{"formula": "GaAl3O6", "sg": "R3", "xc": "AFQMC on the volume (with the RPA's size correction and r2SCAN's curve)", "volume by AFQMC [Å³ per atom]": 8.84, "bulk modulus by AFQMC [GPa]": 249}
{"formula": "CeRh₃B₂", "sg": "P6/mmm, no. 191", "xc": "r2SCAN", "shear modulus [GPa]": 106.3, "Young's modulus [GPa]": 275}
{"formula": "Ba₂MnO₃(OH)", "sg": "P2₁, no. 4", "xc": "r2SCAN+rVV10", "volume [Å³ per atom]": 13.9}
{"formula": "CsSnCl3", "sg": "R-3", "xc": "PBE", "theoretical least direct gap [eV]": 3.78, "experimental value": "CsSnCl3 (cubic perovskite, Pm-3m): band gap 2.83 eV (powder, 300 K, UV-visible diffuse reflectance)"}
{"formula": "SmAl₂Sn₂", "sg": "P3̄m1, no. 164", "xc": "r2SCAN", "density [g/cm³]": 5.69, "energy above competing phases [meV/atom]": 125, "states at Fermi level [per eV per atom]": 0.31}
{"formula": "NaPd₂GaO₆", "sg": "Cmcm, no. 63", "xc": "r2SCAN", "magnetic moment [μB per atom]": 0.00}
{"formula": "CoF₃", "sg": "C2/m, no. 12", "xc": "r2SCAN+U", "largest atomic moment [μB]": 3.10, "lead of parallel spins over the best other order [meV per magnetic atom]": -158.4, "experimental value": "CoF3 (rhombohedral VF3 type, R-3c): ordered moment 4.4 μB (for Co, neutron diffraction)"}
{"formula": "Ba₇NiIn₂", "sg": "C2, no. 5", "case": "non-spin-polarized", "xc": "r2SCAN", "density [g/cm³]": 4.09, "cohesive energy [eV/atom]": 2.51, "states at Fermi level [per eV per atom]": 1.004}
{"formula": "TaV4P5", "sg": "P-6m2", "xc": "r2SCAN", "formation energy [eV per atom]": -0.89}
{"formula": "La₄O₄Se₃", "sg": "Amm2, no. 38", "xc": "G0W0@r2SCAN (with r2SCAN's spin-orbit coupling added)", "theoretical least direct gap by G0W0 with spin-orbit coupling [eV]": 2.58, "theoretical excess of the least direct gap over the band gap by G0W0 with spin-orbit coupling [eV]": 0.04}
{"formula": "FeNbV₂O₈", "sg": "P2/m, no. 10", "xc": "r2SCAN+U", "remark": "the magnetic order is undecided", "largest atomic moment [μB]": 3.98, "magnetisation [T]": 0.28, "lead of parallel spins over the best other order [meV per magnetic atom]": -12}
{"formula": "NaCuHfS₃", "sg": "Cmcm, no. 63", "xc": "HSEsol", "theoretical band gap [eV]": 1.51, "experimental value": "NaCuHfS3 (Pnma): band gap 1.5 eV (powder, diffuse reflectance)"}
{"formula": "RbKNaAs", "sg": "F4̄3m, no. 216", "xc": "HSE06", "theoretical band gap [eV]": 1.21}
{"formula": "Ba₂NiNbO₆", "sg": "R3̄m, no. 166", "xc": "r2SCAN", "magnetic moment [μB per atom]": 0.00}
{"formula": "NaIr₂As₂", "sg": "I4/mmm, no. 139", "xc": "r2SCAN", "volume [Å³ per atom]": 19.8}
{"formula": "Ca₂Co₂O₅", "sg": "Ima2, no. 46", "xc": "r2SCAN", "theoretical band gap [eV]": 0.00}